lead(II) titanate in P6_3/mmc, hexagonal by PET-OMat-S (machine-learned potential) -> volume 13 Å3/atom [measured: PbTiO3 (P4mm): volume = 12.62 Å³/atom (298 K, diffraction)]
NiAs-type titanium monosulphide by LDA -> lattice parameter along the a axis 3.183 Å, unit-cell edge length c 6.348 Å, ρ 4.765 g/cm3, nearest-neighbor distance averaged over all atoms 2.428 Å, smallest first-neighbour distance of titanium 2.428 Å, distance from titanium to the furthest atom in its first coordination sphere 2.428 Å [measured: a = 3.299, c = 6.38 Å (NiAs type), density = 4.46 g/cm³ (hexagonal, theoretical density)]
YSc3InN5 in Cm, monoclinic, (010) in-plane biaxial strain of -0.5% by PET-OMAD-S (machine-learned potential) -> volume 12 Å3/atom
Hf3TiO8 in I-42m, tetragonal, P = 8 GPa by PBEsol -> volumetric strain -3.541 %
GeSi2O6 in C222, orthorhombic, (100) in-plane biaxial strain of +2.4% by PBEsol (remark: doubtful) -> harmonic mean of the directional hole effective masses 2.696 m_e
Ga3As2N5 in I-4m2, tetragonal by PET-OMat-S (machine-learned potential) (remark: without LO-TO splitting) -> highest-frequency Γ mode without LO–TO splitting 571 1/cm
BST 50/50 in Amm2, orthorhombic by PBE -> theoretical minimum direct energy gap 2.322 eV [measured: BaSrTi2O6 (alloy, Pm-3m): smallest direct gap = 3.96 eV (film, optical transmittance)]
AlB4N3P2 in Cm, monoclinic by r2SCAN+D3(BJ) -> harmonic mean of the directional hole effective masses 0.528 m_e
NiZnSn8 in C222, orthorhombic by RPBE -> theoretical band gap 0.0 eV
TaTiCo6 in P-6m2, hexagonal by PBE -> theoretical band gap 0.0 eV
Ge3Si in P2/m, monoclinic by PBE -> E_f 0.0 eV/atom
Ga4Se3S in P3m1 by r2SCAN+D3(BJ) -> lattice parameter along the a axis 3.710 Å, unit-cell edge length c 31.81 Å, ρ 4.799 g/cm3, nearest-neighbor distance averaged over all atoms 2.418 Å
Sn3CO8 in C2, monoclinic by r²SCAN -> harmonic mean of the directional hole effective masses 3.049 m_e
Li2TaNbO6 in R-3, rhombohedral, uniaxial strain ∥ [11-20]: +0.5% by PBEsol (remark: doubtful) -> harmonic mean of the directional hole effective masses 1.693 m_e
PtAl4 in C2/m, monoclinic, P = 10 GPa by PET-OMAD-S (machine-learned potential) -> volume 14 Å3/atom
CaSe2 in I4/mmm, tetragonal, +3% [001] uniaxial strain, lateral dimensions fixed by r2SCAN+rVV10 -> frequency of the lowest Γ-point optical mode (negative values denote imaginary frequencies) 40.84 1/cm
ZrMoN2 in P-6m2, hexagonal, P = 7.5 GPa by PET-OMat-S (machine-learned potential) -> volume 11 Å3/atom
trigonal Te in P3121 by PBEsol (remark: without LO-TO splitting) -> highest-frequency Γ mode without LO–TO splitting 125 1/cm [measured: highest zone-centre phonon = 141 cm⁻¹ (Raman at room temperature)]
Ag2MnSnS4 in I-42m by PBE (remark: doubtful: it includes the strain energy of another functional's geometry) -> E_f -0.3 eV/atom
TiRu2Ir in P4/mmm, tetragonal by PBEsol -> volume 14 Å3/atom
copper zinc tin sulphide in I-42m, tetragonal, -3% [001] uniaxial strain, lateral dimensions fixed by PBE (remark: doubtful: the gap is so narrow that the bands may be crossed or inverted) -> theoretical minimum direct energy gap 0.022 eV
cotunnite hafnium(IV) oxide by PET-MAD-S 1.6 (machine-learned potential) -> volume 10 Å3/atom [measured: HfO2 (P21/c): volume = 11.53 Å³/atom (diffraction)]
CoNiSi4 in R-3m, -0.8% biaxial strain in the (0001) plane by PBE -> electronic density of states near the Fermi level (within about 0.4 eV) 0.219 states/eV per atom, strain-induced change in total energy 1.732 meV/atom, half-trace of the in-plane stress tensor (compression negative) -2.668 GPa
Co2PGe in P-6m2 by r²SCAN -> electronic density of states near the Fermi level (within about 0.2 eV) 0.542 states/eV per atom, average band velocity magnitude at E_F 5.464 10⁵ m/s
Sb2Te3 in R-3m by PBEsol+D3(BJ) -> volume 31 Å3/atom [measured: volume = 31.97 Å³/atom (302 K, diffraction)]
YN in P63/mmc by WC -> volume 17 Å3/atom [measured: YN (Fm-3m): volume = 14.50 Å³/atom (diffraction)]
BiSbTe3, freestanding sheet by LDA -> E_vac − E_VBM 5.3 eV
Al3GaO6 in R3, rhombohedral by PBEsol -> m_e* 0.38 m_e
orthorhombic ZnSiN2 in Pna21 by PBEsol -> frequency of the lowest Γ-point optical mode (negative values denote imaginary frequencies) 139.9 1/cm, average high-frequency dielectric constant 5.161, polarization-averaged long-wavelength refractive index 2.272 [measured: ZnSiN2 (Pna21): refractive index = 2.179 (film, at 676.4 nm, in the basal plane, TE min guided mode, assumed to be n_x)]
ScGaN2 in R-3m, rhombohedral, uniaxial strain ∥ [11-20]: +3% by SevenNet-l3i5 (machine-learned potential) -> strain-induced change in total energy 4.562 meV/atom, uniaxial stress (tension positive) 4.448 GPa
Au3PS4 in Pmn21 by PBEsol -> ρ 7.459 g/cm3, nearest-neighbor distance averaged over all atoms 2.186 Å, lattice parameter along the a axis 7.402 Å, b-axis lattice constant 6.697 Å, unit-cell edge length c 6.738 Å, mean bond length between the Au site and its 4 nearest neighbours 2.625 Å
Ga2TeSe, sheet, +1% uniaxial strain along a shortest lattice vector by HSE06@PBE (remark: doubtful) -> electron affinity χ 4.2 eV